At the DFT (r2SCAN) level, MoGa5 (I4/m) shows a theoretical density of 6.68 g/cm3, a cohesive energy of 3.40 eV/atom and a DOS(E_F) of 0.228 per eV per atom.
At the DFT (r2SCAN) level, Nd2PdPtO5 (Pm) shows a G of 61 GPa and a Young's modulus E of 162 GPa.
At the MPB, on r2SCAN with the gap of HSE06 level, AgGa2AsP4 (I-42m) shows a smallest centre-to-centre separation of a waveguide pair at λ = 1550 nm of 962 nm.
According to DFT (r2SCAN), Lu3HfPt4Sn4 (P-62m) has a theoretical density of 13.17 g/cm3, an energy above the convex hull of competing phases of 51 meV/atom, a cohesive energy of 5.66 eV/atom and a DOS(E_F) of 0.16 per eV per atom.
At the DFT (r2SCAN) level, RhSnSbO₆ (#7) shows a bulk modulus B_0 of 209 GPa.
According to DFT (r2SCAN), TaNbMoB₆ (#187) has a bulk modulus B_0 of 300 GPa.
According to DFT (r2SCAN), fergusonite YTaO₄ (#15) has a volume of 12.3 Å³ per atom. In the lab, YTaO4 (P2/c) shows a volume of 12.22 Å³/atom (diffraction).
According to r2SCAN+U+rVV10, KCoO2 (P21/c) has a maximum on-site magnetic moment of 2.70 μ_B, a volume magnetization μ_0M of 0.00 T and an energy advantage of parallel spin alignment over the best alternative arrangement of -183 meV per magnetic atom.
At the r2SCAN+DMFT at 600 K with a fixed double counting level, Co₅In₁₁ (#10) (double counting: fixed, bands: r2scan, kelvin: 600) (remark: with mostly assumed scattering) shows a DMFT power factor in the paramagnetic state at 600 K of 12.4 μW/(cm K²) and an electronic thermal conductivity κ_e in the paramagnetic state at 600 K from DMFT of 6.2 W/m·K.
According to DFT (r2SCAN), YO (#166) has a bulk modulus B_0 of 113 GPa.
At the hybrid DFT (HSE06) level, Be₅Si₂N₆ (#21) shows an E_form of -1.19 eV/atom.
At the DFT (r2SCAN) level, YIn2SbO7 (Imma) shows a theoretical density of 6.63 g/cm3 and a cohesive energy of 5.09 eV/atom.